Simulation summary

Within DFT-PBEsol, the lithium silver indium telluride LiAgIn2Te4 (space group I-4) is found to have a ΔE_f of -0.4 eV per atom. NiAs-type CoAs was studied in DFT-PBE (remark: doubtful: it includes the strain energy of another functional's geometry), where its ΔE_f equals -0.2 eV per atom. In experiments on CoAs (Pnma), the formation enthalpy is -40.6 kJ/mol (298.15 K). Within PET-OMat-S (machine-learned potential), 211 MAX phase Nb2AlC is found to have a ΔE_f of -0.5 eV per atom. Within BLYP+SOC, TiAg (space group P4/nmm) (remark: doubtful: it includes the strain energy of another functional's geometry) is found to have a ΔE_f of 0.0 eV per atom. Experimentally, it has a formation enthalpy of -3.199 kJ/mol (powder, direct synthesis calorimetry). Within PET-OMAD-S (machine-learned potential), KCdBi (space group P4/nmm) is found to have a ΔE_f of -0.3 eV per atom. Within DFT-r2SCAN, TiNbCN (space group R3m) is found to have a ΔE_f of -1.3 eV per atom. Within AM05, CaCAs2 (space group R-3m) is found to have a ΔE_f of 0.3 eV per atom. MoCo2Ag (space group P4/mmm) was studied in DFT (LDA), where its ΔE_f equals 0.4 eV per atom. Within r2SCAN+rVV10, ordered AlP0.25As0.75 (space group R3m) (remark: doubtful: it includes the strain energy of another functional's geometry) is found to have a ΔE_f of -0.6 eV per atom. Within optB88-vdW, ordered Hg0.5Zn0.5Se (space group R3m) is found to have a ΔE_f of -0.4 eV per atom. NaCl-type ScBi was studied in DFT-PBE, where its ΔE_f equals -0.7 eV per atom. the titanium hafnium carbide Ti2HfC3 (space group I4/mmm) was studied in DFT-r2SCAN (remark: doubtful: it includes the strain energy of another functional's geometry), where its ΔE_f equals -1.0 eV per atom. the Ta-Mo-W compound TaMoW2 (space group P4/mmm) was studied in vdW-DF-cx, where its ΔE_f equals -0.1 eV per atom. CuGeP2 (space group I-42d) was studied in revTPSS (remark: doubtful: it includes the strain energy of another functional's geometry), where its ΔE_f equals 0.0 eV per atom. the tungsten molybdenum nitride WMoN (space group R3m) was studied in SevenNet-l3i5 (machine-learned potential), where its ΔE_f equals -0.1 eV per atom. Within MS2, Al4PAsSb2 (space group I-42m) is found to have a ΔE_f of -0.4 eV per atom.